Calculated properties

monoclinic Gd2O3 in C2/m by r²SCAN (remark: without LO-TO splitting) => top zone-centre optical mode 588 cm⁻¹; vs measured: Gd2O3 (Ia-3): highest zone-centre phonon = 569 cm⁻¹ (powder, Raman)
LuPr2CsI2O12 in R-3 by r2SCAN0 (remark: without LO-TO splitting) => top zone-centre optical mode 802 cm⁻¹
ZnTa2O6 in P42/mnm by r2SCANh (remark: without LO-TO splitting) => top zone-centre optical mode 906 cm⁻¹
Au4AgI5 in C222_1 by HSEsol (remark: without LO-TO splitting) => top zone-centre optical mode 210 cm⁻¹
HfP2O6 in Pa-3 by r²SCAN (remark: without LO-TO splitting) => top zone-centre optical mode 1254 cm⁻¹
TiLi2O3 in Immm by HSE (remark: without LO-TO splitting) => top zone-centre optical mode 646 cm⁻¹
Sn8LiRb4TeBr3Cl16 in P1 by HSEsol (remark: without LO-TO splitting) => top zone-centre optical mode 388 cm⁻¹
Nb3YO6 in P6_322 by r²SCAN (remark: without LO-TO splitting) => top zone-centre optical mode 718 cm⁻¹
AlRe3O12 in R3c by r2SCANh (remark: without LO-TO splitting) => top zone-centre optical mode 1078 cm⁻¹
Ti4Ca5O13 in Cmc2_1 by r²SCAN (remark: without LO-TO splitting) => top zone-centre optical mode 810 cm⁻¹
Zn3Te2S in P2_1 by r2SCANh (remark: without LO-TO splitting) => top zone-centre optical mode 301 cm⁻¹
Al2Ga4P4S3 in Pmn2_1 by r2SCANh (remark: without LO-TO splitting) => top zone-centre optical mode 560 cm⁻¹
orthorhombic W3Lu2O12 by r2SCANh (remark: without LO-TO splitting) => top zone-centre optical mode 1041 cm⁻¹
GaBe3CuO5 in P3m1 by r²SCAN (remark: without LO-TO splitting) => top zone-centre optical mode 1055 cm⁻¹
CuTiF6 in P2/c by r2SCAN+U+rVV10 (remark: without LO-TO splitting) => top zone-centre optical mode 660 cm⁻¹
ordered Sc0.5Ga0.5N in Pmc2_1 by r²SCAN (remark: without LO-TO splitting) => top zone-centre optical mode 672 cm⁻¹